DFT results

[PBE+D3(BJ)] Hf2TiSnS8 in P2/m: formation energy = -1.3 eV per atom
[DFT (PBE)] LuScTa2O8 in P2, neutral Ta interstitial, 24-atom cell, from the pure elements (remark: doubtful: it includes the strain energy of another functional's geometry): formation energy = 4.9 eV
[DFT (LDA)] rock-salt HfN in Fm-3m: density of states within about 0.4 eV of the Fermi level = 0.292 states/eV per atom, shear modulus (Hill average) = 178.9 GPa, Young's modulus (Hill average) = 448.6 GPa, elastic constant C11 = 693.8 GPa, elastic constant C12 = 107.9 GPa, elastic constant C44 = 127.2 GPa [experiment: shear modulus 202 GPa (cubic), Young's modulus 464 GPa (NaCl type), C11 679 GPa (rock salt), C12 119 GPa (295 K, neutron scattering), C44 150 GPa (295 K, neutron scattering)]
[PBE0@PBE] GaS in R3m, sheet, 4 layers: electron affinity = 3.4 eV
[DFT (PBEsol)] CuInO2 in R3m, (11-20) surface, 5.2 Å film: electron affinity = 4.6 eV
[PET-OMat-S (machine-learned potential)] ThB12 in Fm-3m, (001) surface, 7.6 Å film: surface energy = 3.1 J/m²
[DFT (LDA)] ordered Zr0.2Ti0.8N in I4/m, no. 87, neutral N vacancy (next to 5 Ti and 1 Zr), calculated in a cell of 30 atoms: density of states within about 0.4 eV of the Fermi level = 0.432 states/eV per atom
[DFT (PBEsol)] InAl5N6 in Cm, no. 8: shear modulus (Hill average) = 102.7 GPa, Young's modulus (Hill average) = 260.6 GPa
[HSEsol] rutile titanium(IV) oxide in P42/mnm, no. 136: calculated smallest direct gap = 3.268 eV [experiment: smallest direct gap 3.2 eV (rutile)]
[DFT (PBEsol)] chalcopyrite CuGaSe2 in I-42d, (110) surface, 9.9 Å film: electron affinity = 4.2 eV [experiment: CuGaSe2 (I-42d): electron affinity 4 eV]
[DFT (PBEsol)] lanthanum zirconium oxide pyrochlore: shear modulus (Hill average) = 87.76 GPa, Young's modulus (Hill average) = 224.5 GPa, elastic constant C11 = 279.0 GPa, elastic constant C12 = 114.5 GPa, elastic constant C44 = 91.63 GPa [experiment: shear modulus 94.2 GPa (pyrochlore, ceramic, 298 K, fully dense value, ultrasonic pulse-echo), Young's modulus 236.2 GPa (polycrystal, 95.5% dense, pulse-echo)]
[DFT (r2SCAN)] anhydrous magnesium chloride in P42/mnm, no. 136, Te substitutional on Cl, biaxial ε∥ = -1% on (001), doping level 1/16 (remark: doubtful: it includes the strain energy of another functional's geometry): substitution energy = 3.8 eV
[DFT (PBEsol)] GeSnSi4N8 in Pm, no. 6: density = 4.246 g/cm³, mean distance to the nearest neighbour = 1.762 Å, lattice constant a = 7.755 Å, lattice constant b = 3.017 Å, lattice constant c = 7.901 Å, β of the conventional cell = 118.4 °
[PET-OMat-S (machine-learned potential)] ordered GaAs0.5Sb0.5 in P3m1, no. 156, neutral Ga-on-As antisite, 36 atoms per supercell, pure elements as reference: formation energy = 1.3 eV
[PBE+SOC] PtTe in R-3m, sheet, 2 layers: density of states within about 0.2 eV of the Fermi level = 0.476 states/eV per atom
[DFT (PBEsol)] ReCoB, (100)-oriented film, about 8 Å thick, with platinum in place of the outermost cobalt: work function = 5.5 eV
[DFT (r2SCAN)] Si6GeC5 in P31m, neutral Si vacancy (site 1 of 3), 36-atom cell, from the pure elements: formation energy = 3.1 eV
[HSE06@PBE] (010)-oriented ordered Sn0.5Ge0.5O2 surface in Cmmm, no. 65, 9.8-Å-thick slab: calculated band gap = 2.4 eV
[DFT (PBEsol)] ordered Mg0.25Zn0.75Te in I-42m, no. 121, neutral Zn self-interstitial, calculated in a cell of 32 atoms: largest shift of a host atom = 0.088 Å
[BLYP] (100)-oriented MnCoSi surface in Pnma, no. 62, 8.4-Å-thick slab: density of states within about 0.2 eV of the Fermi level = 0.782 states/eV per atom, spin polarisation near the Fermi level = -26.90 %, largest spin moment on one atom = 3.487 μB
[PET-OMAD-S (machine-learned potential)] (100)-oriented tetragonal strontium hafnium oxide surface, 11.6-Å-thick slab: surface energy = 1.3 J/m²
[DFT (PBE)] (001)-oriented C54-titanium disilicide surface, 6.4-Å-thick slab: surface energy = 1.9 J/m²
[PBE+D3(BJ)] ordered NbSe1.75Te0.25 in P3m1, no. 156, Sc substitutional on Nb (site 4 of 4), 1 in every 12 substituted: density of states within about 0.4 eV of the Fermi level = 0.706 states/eV per atom
[GLLB-SC] HfZrS4 in C2/m, sheet, 1 layer: calculated smallest direct gap = 2.259 eV